DFT results

| Formula | Symmetry | Method | Average volume per atom [Å³ per atom] | measured |
|---|---|---|---|---|
| ErIrB4 | Pbam | r²SCAN | 10 | - |
| cubic ThIn3 | Pm-3m | r²SCAN | 26 | volume 30.51 Å³/atom (diffraction) |
| ZnCr4Se3S | P-31m | r²SCAN | 18 | - |
| cubic Co3CuSi8 | Pm-3m | r²SCAN | 13 | - |
| tetragonal CuZn2PS | P42/nmc | r²SCAN | 17 | - |
| orthorhombic Tl2ZnSnO6 | Ibca | r²SCAN | 13 | - |
| Y3CoNi2Al3 | P-62m | GGA-PBEsol | 18 | - |
| hexagonal Ta4C2N | P63/mmc | r²SCAN+rVV10 | 12 | - |
| Ir4Zn2GaAl | P4/mmm | r²SCAN | 14 | - |
| tetragonal Y4HfN5 | I4/m | r²SCAN | 14 | - |
| trigonal MgHf6B8C3 | P-3m1 | r²SCAN+rVV10 | 11 | - |
| hexagonal Ta7C3 | P63 | r²SCAN | 14 | - |
| trigonal PbGe2O6 | P-31m | r²SCAN | 11 | - |
| trigonal MgTi2N2 | P-3m1 | vdW-DF-cx | 15 | - |
| trigonal Ta4CN | P-3m1 | r²SCAN+rVV10 | 13 | - |
| tetragonal Nb2CoB2 | P4/mbm | r²SCAN | 11 | - |